DFT results

compound, symmetry, experiment, functional, volume [Å³ per atom]
SnHf₃O₈, P1, -, HSE06, 12
Ag₅Sc, C2/m, -, r²SCAN, 18
Ba3ZnTa2O9, P-3m1, -, r2SCANh, 14
Cu₃AsTe₄, I4̄2m, -, r2SCAN+rVV10, 26
Ga₄Co₂Mn, R3̄m, -, r²SCAN, 13
Na2ZrF6, P21/c, volume 13.34 Å³/atom (diffraction), PBE0, 14
Ga₂CuLiTe₄, I4̄, -, HSE06, 29
Al₂Zn₂O₅, R3m, -, r²SCAN, 10
ZnAgLaAs₂, P3m1, -, r2SCAN+rVV10, 22
MgCd2O3, Cmcm, -, HSE06, 14
SnAgCu, P6₃/mmc, -, vdW-DF3-opt2, 18
W₃Ta₄Ti, P4/mmm, -, r²SCAN, 17
Mg₂GeSiN₄, I4̄, -, r²SCAN, 11
Tl4Bi, R-3m, -, r²SCAN, 31
Li2MgH4, Cmmm, -, r2SCAN+rVV10, 10
MoOF3, P21/c, -, r²SCAN, 14
PrVO3, P21/c, PrVO3 (Pm-3m): volume 11.77 Å³/atom (diffraction), r2SCAN+U, 12
Sc6ZnTe2, P-62m, -, r²SCAN, 22
BiTeS₃, P2₁/m, -, r2SCAN+rVV10, 28
Pt₂SeS, P4̄m2, -, r²SCAN, 20
AlCd₂CuTe₄, I4̄, -, r2SCAN+rVV10, 31
In₂SbSe, P4/mmm, -, r2SCAN+rVV10, 26
Sn₂AuPtBa, P4/nmm, -, r²SCAN, 25
Cu₂Nb₃, I4/mmm, -, r²SCAN, 16
Bi10Se3, R-3m, -, r2SCAN+D4, 33
InCuBaF₇, C2/c, -, r²SCAN, 14
SnNa₂F₆, P4₂/mnm, -, r2SCAN0, 14
InIrMg₂, P6₃/mmc, -, r²SCAN, 19
Zr₄ScTe₈, C2/m, -, r²SCAN, 30
AuK₃S₂, R3̄c, -, HSE06, 32
Ca2Bi, I4/mmm, volume 30.71 Å³/atom (diffraction), r2SCAN+rVV10, 33
Cd₃Tm₅, P4/mmm, -, r²SCAN, 26